Simulation summary

Calculations on InCdLi2 in F-43m with SevenNet-l3i5 (machine-learned potential) yield a volume of 20 Å³ per atom. Calculations on GaAl3As2PSb in Cm with GFN1-xTB (tight binding) yield a volume of 23 Å³ per atom. Calculations on Na2Rb2SeTe in P4mm with PET-MAD-S 1.6 (machine-learned potential) yield a volume of 34 Å³ per atom. With PET-MAD-S 1.6+D3(BJ) (machine-learned potential), we obtain for FrInSe2 in R-3m a volume of 31 Å³ per atom. With DFT (r2SCAN), we obtain for Al5InAs3Sb3 in P3m1 (-1% biaxial strain in the (11-20) plane) a volume of 27 Å³ per atom. With r2SCAN+D3(BJ), we obtain for NbOIBr2 in C2 a volume of 28 Å³ per atom. Calculations on Y2RuAl in P4/mmm with DFT-LDA yield a volume of 20 Å³ per atom. With PET-MAD-S 1.6 (machine-learned potential), we obtain for Al3TaTi2 in Cmmm a volume of 16 Å³ per atom. With DFT (PBEsol), we obtain for Al3Fe3PtRu2Ti3 in Imm2 a volume of 13 Å³ per atom. Calculations on LaAuO2 in R-3m with DFT (PBEsol) yield a volume of 19 Å³ per atom. Calculations on Al4In2AsP3Sb2 in C2 with r2SCAN+D4 yield a volume of 25 Å³ per atom. Calculations on GaZnScHf in F-43m with hybrid DFT (HSE06) yield a volume of 18 Å³ per atom. Calculations on Al2CuAsS2 in I-4m2 with DFT (r2SCAN) yield a volume of 20 Å³ per atom. With DFT (PBEsol), we obtain for ZnCuAgGeTe4 in I-4 (+1.5% biaxial strain in the (001) plane) a volume of 28 Å³ per atom. In the lab, KNaTe (Pnma) shows a volume of 33.78 Å³/atom (diffraction). With DFT (r2SCAN), we obtain for KNaTe in F-43m a volume of 39 Å³ per atom. Calculations on SrRhZnAl2 in I4mm with PET-OMat-S (machine-learned potential) yield a volume of 20 Å³ per atom.